DFT results

In experiments on LaP (Fm-3m), the volume is 27.18 Å³/atom (diffraction). With MS2, we obtain for rock-salt lanthanum phosphide a cell volume per atom of 28 Å³/atom.
Experiment gives unstrained MgBe2N2 (P-3m1) a volume of 7.70 Å³/atom (diffraction). With PET-MAD-S 1.6 (machine-learned potential), we obtain for MgBe2N2 [P-3m1, #164] (-0.5% uniaxial strain along [0001]) a cell volume per atom of 8 Å³/atom.
Measurements on Cu (Fm-3m) find a volume of 11.81 Å³/atom (diffraction). With GFN1-xTB (tight binding), we obtain for Cu (copper) a cell volume per atom of 14 Å³/atom.
With GFN1-xTB (tight binding), we obtain for TiSi3C4 [P-4m2] (+1% biaxial strain in the (001) plane) a cell volume per atom of 11 Å³/atom.
With LDA, we obtain for Cu3Au-type PtCu3 (remark: doubtful: the cell isn't fully relaxed) a cell volume per atom of 12 Å³/atom.
With GFN1-xTB (tight binding), we obtain for B2NP [Amm2, #38] (-1.5% uniaxial strain along [100]) a cell volume per atom of 11 Å³/atom.
With PBEsol, we obtain for zinc-blende BeS [F-43m] a cell volume per atom of 14 Å³/atom.
Calculations on ilmenite-type magnesium metastannate [R-3, #148] with PBEsol yield a cell volume per atom of 11 Å³/atom.